- (112̄0)-oriented ordered AlP₀.₇₅As₀.₂₅ surface (No. 160), 3.9 Å thick: PBE CBM depth below vacuum 3.74 eV
- (110)-oriented AgPS₃ surface (No. 12), 11.3 Å thick: PBE+D3 CBM depth below vacuum 4.27 eV
- SnHfO₄ (No. 88): PBEsol maximum zone-centre phonon frequency ω_max of the modelled cell 711.3 cm⁻¹
- scotlandite (lead sulfite), (010) surface plane, 8.1 Å thick: PBE γ_surf 0.34 J m-2
- ordered Hg₀.₅Zn₀.₅Te (No. 115), Bi-for-Te substitution (Bi_Te), 6.25% Bi-doped: PBEsol a 4.419 Å, length of lattice vector c 6.381 Å, average bond length at the dopant site (4 nearest neighbors) 2.725 Å, ΔV/V (per-atom volumes) 0.146 %
- SrFI (P4/nmm): LDA directional harmonic mean hole mass ⟨1/mh*⟩⁻¹ 0.825 mₑ
- rutile zinc fluoride: PBE+D3(BJ) calculated band gap 3.58 eV; vs experiment: band gap 7.0 eV
- anatase TiO2 (I41/amd), (100) surface, 5.7 Å film: PBEsol VBM depth below vacuum 6.95 eV; vs experiment: TiO2 (anatase, I41/amd): ionisation energy 7.3 eV (valence band maximum relative to vacuum)
- (112̄0)-oriented Al₂NP surface (No. 156), 3.5 Å thick: PBE CBM depth below vacuum 3.08 eV
- NaLiTaNbO6 (R3): HSE06 calculated band gap 4.64 eV
- baddeleyite (zirconia), (010) surface plane, 5.2 Å thick: PBE calculated band gap 2.14 eV; vs experiment: bulk ZrO2 (P21/c): band gap 5.5 eV
- 1T-titanium diselenide: rev-vdW-DF2 near-Fermi-level density of states (DOS, window half-width ≈ 0.2 eV) 0.302 states/eV per atom, average band velocity magnitude at EF 3.809 10⁵ m/s